MACE-MPA-0 (machine-learned potential) gives Br substituting for S (5-fold site) in Sc3S4 (P-1) (1 in 16) a substitution energy E_sub of 1.24 eV.
HSEsol gives the point defect As_{P} in InAl₃N₃P (Pm, no. 6) (1 in every 4 substituted) a theoretical largest Eg near the Fermi energy of 0.362 eV and a theoretical HOMO-LUMO energy gap ΔEHL of 0.362 eV.
GW (G0W0@r2SCAN) predicts that Hf2SnGeO8 (Pmmm) has a theoretical largest Eg near the Fermi energy of 3.590 eV and a theoretical HOMO-LUMO energy gap ΔEHL of 3.590 eV.
r2SCAN predicts that chalcopyrite ZnSnN₂(110) (5.0 Å thick film) has a specific surface energy of 1.73 J m-2.
r2SCAN gives a neutral Ta vacancy in TaNb3C2N2 (P-6m2) (32-atom cell, from the pure elements) an energy of formation of 4.24 eV.
LDA predicts that the point defect Ge_{Si} in Ir₃NiSi₂ (P4̄m2, no. 115) (1 in every 8 substituted) has a density of states within about 0.4 eV of the Fermi energy of 0.653 states/eV per atom.
WC gives the (110) surface of Mo8Ru (I4/mmm) (19.8 Å film) (remark: doubtful: it includes the strain energy of another functional's geometry) a specific surface energy of 3.13 J m-2.
PBEsol+D3(BJ) gives Al₂PAs(112̄0) (P6̄m2, no. 187) (10.9 Å thick film) (remark: doubtful) a density of states within about 0.2 eV of the Fermi energy of 0.280 states/eV per atom.
MACE-MPA-0 (machine-learned potential) gives Ru₃CuAl₆(010) (Amm2, no. 38) (6.5 Å thick film) a specific surface energy of 1.49 J m-2.
r2SCAN gives the point defect Ge_{P} (site 1 of 3) in In₂Ga₂P₃Sb (P3m1, no. 156) (1 in every 12 substituted) a cell length a of 4.093 Å, a length of lattice vector c of 13.87 Å, an average distance from the dopant site to its 4 nearest neighbors of 2.487 Å and a relative change in mean atomic volume of 0.309 %.
r2SCAN gives Pd₂PtGe₂(100) (Cmc2₁, no. 36) (3.8 Å thick film) a specific surface energy of 1.23 J m-2.
PBEsol predicts that YFe4Sn6 (I-42m) has a V/N of 18.5 Å3/atom.
r2SCAN+D3(BJ)+SOC predicts that the point defect Zn_{Ga} (site 3 of 4) in Ga₄AlP₂Sb₃ (R3m, no. 160) (1 in every 16 substituted) (remark: doubtful: it includes the strain energy of another functional's geometry) has a substitution energy E_sub of 0.15 eV.
HSE06 gives AlSiP₃ (Pnma, no. 62) a cell length a of 5.864 Å, a cell parameter along the b axis of 9.854 Å and a length of lattice vector c of 6.100 Å. Experiment gives it a = 5.861, b = 9.872, c = 6.088 Å (diffraction, on the paper's own axes).
LAK predicts that InCuSnS₃ (Ama2, no. 40) (remark: doubtful: it includes the strain energy of another functional's geometry) has a formation energy from the elements of -0.51 eV per atom.
r2SCAN predicts that the neutral point defect Ga_{Mn} in CuMn₄GaSe₈ (I4̄m2, no. 119) (supercell size: 28 atoms) has a density of states within about 0.4 eV of the Fermi energy of 0.335 states/eV per atom, a spin polarization P close to the Fermi level of 92.89 %, a total spin magnetic moment of the cell of 27.97 Bohr magnetons and a largest local magnetic moment (spin contribution) of 4.102 Bohr magnetons.